The random-alloy phase of ScAg₂Au₂ (I4/m, tetragonal) was studied in r²SCAN, where its V/N equals 18 Å^3/atom.

Within r²SCAN, the random-alloy phase of Hf₂.₅Sc₂.₅Ge₄ (Pnma, orthorhombic) is found to have a V/N of 19 Å^3/atom.

Within r²SCAN, M-Nb₂O₅ is found to have a V/N of 14 Å^3/atom. Experimentally, Nb2O5 (I4/mmm) has a volume of 14.29 Å³/atom (diffraction).

The random-alloy phase of Ca₀.₄₉₂La₀.₅₀₈ (Fm-3m, cubic) was studied in r²SCAN, where its V/N equals 40 Å^3/atom.

Within r²SCAN+rVV10, BaCoSn (P4/nmm, tetragonal) is found to have a V/N of 28 Å^3/atom.

The random-alloy phase of Ca₂RuSbO₇ (Fd-3m, cubic) was studied in r²SCAN, where its V/N equals 12 Å^3/atom.

Within r²SCAN, a random alloy of InGdO3 (Ia-3) is found to have a V/N of 14 Å^3/atom.

BS₂ (P2₁/c, monoclinic) was studied in r²SCAN+rVV10, where its V/N equals 20 Å^3/atom.

Within r²SCAN, the random-alloy phase of NiZn₀.₇₆₂Sc₀.₂₃₈Sb (F-43m, cubic) is found to have a V/N of 18 Å^3/atom.

The random-alloy phase of Mn₀.₂₅Zn₀.₇₅Pd (P4/mmm, tetragonal) was studied in r²SCAN, where its V/N equals 14 Å^3/atom.

The random-alloy phase of Ga₀.₂₅Sc₀.₇₅TaO₄ (P2/c, monoclinic) was studied in r²SCAN, where its V/N equals 11 Å^3/atom.

Within r²SCAN, the random-alloy phase of ScNb₀.₉Ta₀.₁O₄ (P2/c, monoclinic) is found to have a V/N of 12 Å^3/atom.

SrIn(BF₄)F₂ (P1, triclinic) was studied in r²SCAN+rVV10, where its V/N equals 17 Å^3/atom.

The random-alloy phase of AgIn₀.₇₅Bi₀.₂₅Se₂ (R-3m, rhombohedral) was studied in r²SCAN, where its V/N equals 23 Å^3/atom.

rocksalt MnO was studied in r²SCAN+U, where its V/N equals 11 Å^3/atom. When MnO (Fm-3m) is measured, the volume is 10.99 Å³/atom (diffraction).

Within r²SCAN, a random alloy of GdYTi2O7 (Fd-3m) is found to have a V/N of 12 Å^3/atom.